We ran r²SCAN on PdNa2F3Br (Amm2) and found that its calculated lowest direct bandgap is 0.495 eV. We ran r²SCAN on SnGe5 (Imm2) (+1.5% biaxial strain in the (010) plane) and found that its lattice constant a is 4.179 Å, its length of lattice vector b is 12.28 Å, its lattice parameter c is 5.922 Å, its mass density is 5.266 g/cc, its mean nearest-neighbour distance is 2.499 Å and its shortest center-to-vertex distance in the Ge coordination polyhedron is 2.470 Å. When quartz-type germanium dioxide (+1.6% uniaxial strain along [1-100], other dimensions held) is calculated with GGA-PBEsol, the minimum optical phonon frequency ω_min at the Γ point (imaginary modes negative) is 110.6 cm⁻¹, the mean electronic dielectric constant ε_∞ is 3.179 and the isotropically averaged refractive index n(λ → ∞) is 1.783. Measurements on unstrained GeO2 (P42/mnm) find an electronic permittivity of 4.4 (along c). Measurements on unstrained GeO2 (quartz, P3121) find a refractive index of 1.735. We ran rev-vdW-DF2 on Al2ZnHf (Cmmm) and found that its density of states within about 0.4 eV of the Fermi energy is 0.275 states/eV per atom. When CuCl3 (C2/m) is calculated with r2SCAN+D3(BJ) (remark: not the ground state; without LO-TO splitting), the maximum zone-center phonon frequency (no LO-TO splitting) is 294 cm⁻¹. When NiSn (Pmmn) is calculated with r²SCAN, the density of states within about 0.2 eV of the Fermi energy is 0.401 states/eV per atom and the mean Fermi speed is 5.636 10⁵ m/s. We ran r²SCAN on ordered Ta0.5Nb0.5W (Pm) (on the lattice of TaW2Mo) and found that its electron-phonon coupling parameter is 0.370 and its conduction-electron mean free path at room temperature is 11.73 nm. When Rh3PtGa2 (P2/m) (+2% biaxial strain in the (001) plane) is calculated with r²SCAN, the lattice constant a is 4.627 Å, the length of lattice vector b is 2.908 Å, the lattice parameter c is 6.449 Å, the mass density is 12.46 g/cc, the mean nearest-neighbour distance is 2.558 Å and the shortest center-to-vertex distance in the Pt coordination polyhedron is 2.626 Å. When B2 ScRh (Pm-3m) is calculated with DFT-LDA, the volume is 15.7 Å³ per atom. As measured, it has a volume of 16.45 Å³/atom (diffraction). We ran HSE on Sn2In (Fmmm) and found that its ΔE_f is 0.11 eV/atom. When ScAlN2 (R3m) (+3% uniaxial strain along [0001]) is calculated with PET-MAD-S 1.6 (machine-learned potential), the volume is 12.6 Å³ per atom. When BaAs2InS4 (I222) is calculated with GGA-PBEsol, the volume is 23.5 Å³ per atom. We ran SOGGA on In2GaZnAu4Sr2 (C222) and found that its density of states within about 0.2 eV of the Fermi energy is 0.459 states/eV per atom. When antiperovskite SnCa3O (Pm-3m) (-4.5% uniaxial strain along [111]) is calculated with r²SCAN, the lattice constant a is 4.771 Å, the mass density is 3.906 g/cc, the mean nearest-neighbour distance is 2.571 Å, the shortest center-to-vertex distance in the Sn coordination polyhedron is 3.314 Å, the first-shell Sn bond distance (max.) is 3.432 Å and the average Poisson strain is 0.749 %. Measurements on unstrained SnCa3O (Pm-3m) find a = 4.834 Å (diffraction). We ran DFT-LDA on Mg2STe (R3m) and found that its volume is 26.7 Å³ per atom. We ran PET-OMat-S (machine-learned potential) on Mo6V (R-3m) and found that its compression modulus is 242 GPa. We ran BEEF-vdW on Ni5V (P-62m) and found that its volume is 11.2 Å³ per atom. We ran GGA-PBEsol on Li2NaI3Br6 (C2/m) (remark: doubtful) and found that its static relative permittivity is 11.5. When Y2SbSe (R-3m) is calculated with WC, the density of states within about 0.2 eV of the Fermi energy is 0.386 states/eV per atom and the mean Fermi speed is 6.282 10⁵ m/s. We ran PBEsol+DMFT on Pd4VHf5 (Cmmm) and found that its largest paramagnetic-state d-shell local moment at long times is 1.778 μ_B and its largest instantaneous d-shell magnetic moment is 2.495 μ_B. We ran HSE on Ga2FeSi (P63/mmc) (-1.2% biaxial strain in the (0001) plane) (remark: without LO-TO splitting) and found that its maximum zone-center phonon frequency (no LO-TO splitting) is 406 cm⁻¹. When ordered Rb0.5K1.5NaAs (P3m1) is calculated with N12-SX, the calculated lowest direct bandgap is 0.667 eV and the hole conductivity effective mass (directional harmonic mean) is 0.838 m_0. We ran GGA-PBEsol on Sn5InNi2Sr2 (Amm2) and found that its ΔE_f is -0.48 eV/atom. We ran GGA-PBEsol on Ac2SeSBr2 (P-4m2) and found that its mean electronic dielectric constant ε_∞ is 5.215, its isotropically averaged refractive index n(λ → ∞) is 2.284 and its optical anisotropy Δn (n_e − n_o) is -0.113.